When hexagonal HfAg₂ [No. 191] is calculated with HISS (remark: without LO-TO splitting), the maximum zone-center phonon frequency (no LO-TO splitting) is 183 1/cm.

When trigonal KRhTe₂ [No. 164] is calculated with PET-MAD-S 1.6 (machine-learned potential) (remark: without LO-TO splitting), the maximum zone-center phonon frequency (no LO-TO splitting) is 195 1/cm.

We ran N12 on CaO (under biaxial strain of -0.8% in the (111) plane) and found that its static dielectric constant κ is 15.7. Experiment gives unstrained CaO (NaCl type, Fm-3m) a static permittivity of 11.8.

When rhombohedral Pd [No. 166] is calculated with DFT-PBEsol, the DOS near E_F (about ±0.2 eV) is 2.305 states/eV per atom, the average band velocity magnitude at E_F is 2.305 10⁵ m/s, the G_VRH is 43.47 GPa, the VRH Young's modulus is 121.8 GPa, the energy relative to the face-centred cubic (fcc) structure is 26.37 meV atom⁻¹ and the Poisson's ratio (Voigt–Reuss–Hill average) is 0.401. When Pd (Fm-3m) is measured, the shear modulus is 43 GPa (polycrystal) and the Young's modulus is 112 GPa (in tension). When Pd (fcc, Fm-3m) is measured, the Poisson's ratio is 0.394.

We ran r2SCAN+rVV10+SOC on CoB [Cmcm] and found that its average volume per atom is 7.6 Å³/atom. In the lab, CoB (Pnma) shows a volume of 7.86 Å³/atom (diffraction).

We ran PET-OMAD-S+D3(BJ) (machine-learned potential) on rhombohedral Cd₂HgZn₂Te₅ [No. 160] and found that its elastic modulus C44 is 13.28 GPa, its Poisson's ratio (Voigt–Reuss–Hill average) is 0.352, its aggregate compressional wave velocity V_P is 3.257 km/s, its shear sound speed (polycrystalline) is 1.556 km/s and its θ_D from elastic constants is 166.6 K.

We ran DFT-PBEsol on rhombohedral NaLi₂As [No. 160] and found that its bulk modulus is 23 GPa.

We ran DFT-HSE06 on L12 Cu₃Pt (remark: doubtful) and found that its average band velocity magnitude at E_F is 8.217 10⁵ m/s.

We ran DFT-r2SCAN on cubic ScPtPdIn [No. 216] (under biaxial strain of -1.2% in the (111) plane) and found that its average volume per atom is 17.2 Å³/atom.

When rock salt ZnO (-0.5% uniaxial strain parallel to [111]) is calculated with DFT-PBEsol, the elastic strain energy is 0.176 meV atom⁻¹ and the uniaxial normal stress (compression negative) is -1.072 GPa.

We ran DFT-PBEsol on monoclinic Cu₂Ag₅ [No. 12] (using the Pt₂Ag₅ cell parameters) and found that its DOS near E_F (about ±0.2 eV) is 0.283 states/eV per atom.

When orthorhombic In₇N₃As₃Sb [No. 44] is calculated with DFT-r2SCAN, the lattice parameter a is 4.020 Å, the unit-cell parameter b is 4.051 Å, the c is 39.38 Å, the ρ is 6.175 g/cm^3, the average distance from each atom to its closest neighbor is 2.412 Å and the shortest N nearest-neighbour distance is 2.215 Å.

When hexagonal HfZn₂ [No. 191] is calculated with TM, the ΔH_f is -0.25 eV atom⁻¹.

We ran PET-OMat-S (machine-learned potential) on rhombohedral AlB₄N₄P [No. 160] (shear strain of +3.6% between the [11-20] and [1-100] directions) and found that its elastic strain energy is 4.378 meV atom⁻¹ and its σ_shear is 4.882 GPa.

When Pb6CdTe7 [I4/mmm] is calculated with DFT-HSE06, the calculated bandgap is 0.89 eV.

When monoclinic Lu₂HfO₅ [No. 15] is calculated with DFT-HSE06, the average volume per atom is 13.6 Å³/atom.

We ran DFT-PBEsol on trigonal TiSi₂C₃ [No. 156] (remark: doubtful) and found that its average electron effective mass is 0.83 m0.

We ran GFN1-xTB (tight binding) on rhombohedral Ge₃C [No. 160] and found that its θ_D from elastic constants is 301.7 K.

We ran PET-MAD-S 1.6 (machine-learned potential) on orthorhombic WTaGeSi₃ [No. 38] and found that its bulk modulus is 167 GPa.

We ran CAM-B3LYP on InGaAl2Sb4 [I-4] and found that its calculated E_g (direct) is 3.402 eV.

When tetragonal Rb₂Mg₂PAs [No. 99] is calculated with LAK, the calculated bandgap is 2.04 eV.

When chalcopyrite AgGaS₂ (-0.75% uniaxial strain parallel to [001]) is calculated with N12, the average volume per atom is 21.0 Å³/atom. In the lab, unstrained AgGaS2 (I-42d) shows a volume of 21.30 Å³/atom (diffraction).

We ran PET-MAD-S 1.6+D3(BJ) (machine-learned potential) on monoclinic BaSe₂S [No. 9] (remark: doubtful: it relaxed to a cell whose proportions differ from the given one's by over 8%) and found that its G_VRH is 9.28 GPa, its VRH Young's modulus is 24.43 GPa, its Poisson's ratio (Voigt–Reuss–Hill average) is 0.316, its aggregate compressional wave velocity V_P is 2.876 km/s, its shear sound speed (polycrystalline) is 1.492 km/s and its θ_D from elastic constants is 155.6 K.

We ran DFT-r2SCAN on orthorhombic Fr₂Rb₆Te₃Se [No. 42] and found that its ρ is 3.728 g/cm^3, its average distance from each atom to its closest neighbor is 3.633 Å, its lattice parameter a is 12.14 Å, its unit-cell parameter b is 12.15 Å, its c is 17.16 Å and its mean separation ⟨d⟩ between tellurium and its 8 closest neighbors is 3.753 Å.

When ScMoC2 [P63/mmc] is calculated with PET-MAD-S 1.6 (machine-learned potential), the ΔH_f is -0.56 eV atom⁻¹.

We ran PET-OMat-S (machine-learned potential) on tetragonal HfRhCuSi₂ [No. 119] and found that its G_VRH is 61.17 GPa, its VRH Young's modulus is 163.8 GPa, its elastic modulus C11 is 203.6 GPa, its elastic modulus C12 is 144.8 GPa, its elastic modulus C13 is 140.8 GPa and its elastic modulus C33 is 285.6 GPa.

We ran DFT-PBEsol on orthorhombic Ag₂ZrSeTe₂ [No. 36] and found that its calculated bandgap is 0.00 eV.

We ran HISS on tetragonal Ti₃NbCN₃ [No. 99] and found that its calculated bandgap is 0.00 eV.

We ran DFT-HSE06 on monoclinic RbKAgAs [No. 11] and found that its ω_max(Γ) of the simulation cell is 216.9 1/cm.

We ran PET-MAD-S 1.6 (machine-learned potential) on ScInCdAl [Pmmm] and found that its ΔH_f is -0.35 eV atom⁻¹.

When orthorhombic ScNiC₂ [No. 38] (using the LaNiC₂ cell parameters) is calculated with revTPSS, the DOS near E_F (about ±0.2 eV) is 0.406 states/eV per atom and the average band velocity magnitude at E_F is 3.108 10⁵ m/s.

When monoclinic TaNb₃Ga₂B₂ [No. 8] is calculated with PET-OMat-S (machine-learned potential), the G_VRH is 89.01 GPa, the VRH Young's modulus is 224.0 GPa, the ω_max(Γ) of the simulation cell is 667.7 1/cm, the excess enthalpy over a mechanical mixture of R3m Ta₂GaB and R3m Nb₂GaB is 1.353 meV atom⁻¹, the Poisson's ratio (Voigt–Reuss–Hill average) is 0.259 and the aggregate compressional wave velocity V_P is 5.710 km/s.